| Compound | Space group | Case | measured | Method | Remark | Result |
|---|---|---|---|---|---|---|
| ordered BaZr₀.₅Ti₀.₅O₃ | Pmm2, #25 | -3% biaxial strain in the (001) plane, other dimensions held | - | SevenNet-0+D3(BJ) (machine-learned potential) | - | total energy per atom referenced to zero strain 32.94 meV per atom; average in-plane stress (tensile positive) -13.37 GPa |
| Ta₂WGe₆ | C222, #21 | -4.5% uniaxial strain along [100], other dimensions held | - | DFT-PBE | - | DOS near EF (about ±0.2 eV) 0.306 states/eV per atom; total energy per atom referenced to zero strain 32.93 meV per atom; uniaxial stress (+ tensile, − compressive) -15.29 GPa |
| Pb₂MgFeO₄ | Pmmm, #47 | - | - | DFT-PBEsol | - | density 8.259 g/cm³; average nearest-neighbor distance ⟨dNN⟩ 2.086 Å; lattice parameter a 3.648 Å; b 3.942 Å; unit-cell edge length c 7.809 Å; mean distance between the magnesium site and the 4 closest atoms 2.012 Å |
| Y2Ni12As7 | P-6 | -1% biaxial strain in the (0001) plane | - | DFT-PBE | - | atomic volume 13.8 Å3/atom |
| BaMgF₂Cl₂ | Cm, #8 | - | - | PET-MAD-S 1.6 (machine-learned potential) | - | formation energy per atom -3.27 eV/atom |
| Na₆GeTe | Pmmm, #47 | - | - | DFT-PBE | - | DOS near EF (about ±0.2 eV) 0.271 states/eV per atom |
| ordered In₀.₂₅Ga₀.₂₅Al₀.₅N | P1, #1 | - | - | DFT (LDA) | doubtful: it includes the strain energy of another functional's geometry | relative energy vs. Pmm2 ordering 1.109 meV per atom |
| TaSbO5 | Pm | -0.8% biaxial strain in the (100) plane | - | DFT (LDA) | - | electron band mass 0.49 m0 |
| WMoS2Se2 | P-6m2 | +1.5% biaxial strain in the (0001) plane | - | rev-vdW-DF2 | - | total energy per atom referenced to zero strain 6.540 meV per atom; average in-plane stress (tensile positive) 3.502 GPa |
| ordered TiS₁.₅Se₀.₅ | P3m1, #156 | - | - | DFT (LDA) | doubtful | DOS near EF (about ±0.2 eV) 0.277 states/eV per atom |
| NaBiS2 | R-3m | -0.8% biaxial strain in the (0001) plane | NaBiS2 (alloy, Fm-3m): band gap = 1.4 eV (nanostructure, optical absorption) | DFT-PBEsol | - | computed band gap Eg 1.44 eV |
| Mn₂PtGa | Pmmm, #47 | +2% uniaxial strain along [010] | - | DFT-PBEsol | - | net spin moment 0.00 μB per atom |
| RbYCr₂O₆ | P4/mmm, #123 | - | - | DFT-HSE06 | - | maximum site-projected spin moment 1.817 μ_B |
| W₂MoSi₆ | C222, #21 | -1% uniaxial strain along [001] | - | optB88-vdW | - | lowest zone-centre optic mode frequency (negative when imaginary) 145.9 cm^-1 |
| ScPS4 | I-4 | - | - | AM05 | - | electron band mass 1.49 m0 |
| DyAuGe | P6₃mc, #186 | - | - | DFT-PBEsol | - | formation energy per atom -0.88 eV/atom |